Simulation summary

DFT (PBEsol) predicts that SrTi2ZrO6 (P4/mmm) (at 8 GPa) has a theoretical Eg of 0.00 eV.
DFT (PBE) gives ordered Ga0.25In0.75N (P-43m) (remark: doubtful: so small a gap may close between the k-points) a theoretical Eg of 0.04 eV.
B3LYP predicts that cubic trisodium bismuthide has a theoretical Eg of 0.61 eV. Experimentally, Na3Bi (monolayer (single triple layer), (001) oriented, P63/mmc) has a band gap of 0.44 eV (monolayer, film, 5 K, scanning tunnelling spectroscopy).
HSE06@PBE predicts that LaYGa2O6 (Fm-3m) has a theoretical Eg of 4.79 eV.
GLLB-SC gives GeSi5N8 (I-4) (-2% biaxial strain in the (110) plane) a theoretical Eg of 6.01 eV.
DFT-LDA gives fluorite calcium difluoride a theoretical Eg of 7.05 eV. When it is measured, the band gap is 12.1 eV.
HSE06@PBE predicts that a sheet of PtS2 has a theoretical Eg of 2.62 eV.
r2SCAN meta-GGA predicts that LaBiFe2O6 (R32) has a theoretical Eg of 0.00 eV. In experiments on LaBiFe2O6 (orthorhombic perovskite, Pnma), the band gap is 2.17 eV (ceramic, UV-Vis-NIR diffuse reflectance).
r2SCAN meta-GGA predicts that ordered Ba0.5Sr0.5TiO3 (P4/mmm) has a theoretical Eg of 2.28 eV. Experiment gives Ba0.5Sr0.5TiO3 (alloy, Pm-3m) an optical gap of 3.05 eV (film, spin-coated at 5500 rpm on Si, annealed at 850 C, Tauc plot from reflectance).
DFT (PBEsol) gives Na2LaNdO4 (I-4m2) (uniaxial strain ε = +3% along [110]) (remark: doubtful: the cells may be in different spin or electronic states, so their differences needn't come from the stated change) a theoretical Eg of 0.21 eV.
GW (G₀W₀@PBE) gives TiO2 (P42/nmc) (on the lattice of HfO2) a theoretical Eg of 2.85 eV. Experiment gives unstrained TiO2 (phase not stated) a band gap of 3.0 eV (bulk).
HSE06 hybrid DFT gives cubic PbTiO3 (Pm-3m) a theoretical Eg of 2.76 eV.